Ba6N3H2Br (C2/m); r2SCAN; E$_{form}$ -0.9 eV/atom
PbFCl-type BaBrF; r²SCAN+rVV10; E$_{form}$ -3.5 eV/atom
Bi$_{3}$PbMg$_{5}$Li$_{3}$ (#160); r2SCAN; E$_{form}$ -0.4 eV/atom
SrCuSn2 (Cmcm); r2SCAN; E$_{form}$ -0.5 eV/atom
5H-VBaO$_{3}$; r2SCAN; E$_{form}$ -3.0 eV/atom
In$_{2}$CuPS$_{2}$ (#119); r2SCAN; E$_{form}$ -0.5 eV/atom
NaCa3Fe3AlSi8O24 (P1); r²SCAN+U; E$_{form}$ -3.0 eV/atom
RuYB$_{2}$ (#62); r2SCAN; E$_{form}$ -0.6 eV/atom
GdAsO$_{3}$ (#14); r2SCAN; E$_{form}$ -2.5 eV/atom
KCu4As2 (R-3m); r2SCAN; E$_{form}$ -0.2 eV/atom
NiMnSi$_{2}$ (#4); r2SCAN; E$_{form}$ -0.4 eV/atom
InSb$_{2}$Se$_{3}$ (#164); r²SCAN+rVV10; E$_{form}$ -0.4 eV/atom
TlGe$_{3}$SbTe$_{5}$ (#8); r²SCAN+rVV10; E$_{form}$ -0.1 eV/atom
Pd$_{3}$BaP$_{2}$ (#12); r2SCAN; E$_{form}$ -0.8 eV/atom
AgCuAl2Se4 (I-42m); HSE06; E$_{form}$ -0.8 eV/atom
ZnBa (#221); r2SCAN; E$_{form}$ -0.2 eV/atom
Fe$_{2}$SrSi$_{2}$ (#139); r2SCAN; E$_{form}$ -0.3 eV/atom
LaCu3Ru4O12 (Im-3); r2SCAN; E$_{form}$ -1.4 eV/atom
alacranite (As8S9) (P2/c); r²SCAN+rVV10; E$_{form}$ -0.2 eV/atom
ThFeAl (C2/m); r2SCAN; E$_{form}$ -0.2 eV/atom
NbZr$_{2}$H$_{6}$ (#71); r2SCAN; E$_{form}$ -0.5 eV/atom
La3Ge2Si2 (Immm); r2SCAN; E$_{form}$ -0.8 eV/atom
PdNiGe (#129); r2SCAN; E$_{form}$ -0.4 eV/atom
TiNi$_{2}$O$_{4}$ (#227); r2SCAN; E$_{form}$ -2.1 eV/atom
Sr4Zr3O10 (I4/mmm); r2SCAN; E$_{form}$ -3.5 eV/atom
Sc$_{5}$O$_{6}$ (#12); r2SCAN; E$_{form}$ -3.4 eV/atom
Ag$_{2}$SrS$_{2}$ (#164); r2SCAN; E$_{form}$ -1.1 eV/atom
LaCa$_{5}$ (#187); r2SCAN; E$_{form}$ 0.0 eV/atom
Ir$_{2}$La (#227); r2SCAN; E$_{form}$ -0.8 eV/atom
AgF (F-43m); r2SCAN; E$_{form}$ -1.0 eV/atom [measured: AgF (Fm-3m): formation enthalpy = -205 kJ/mol, or -1.06 eV per atom (at 298 K, from a thermochemical table)]
MoV$_{3}$O$_{6}$ (#146); r2SCAN; E$_{form}$ -2.4 eV/atom
A15 V$_{3}$Si; r2SCAN; E$_{form}$ -0.5 eV/atom [measured: formation enthalpy = -150.7 kJ/mol (cubic)]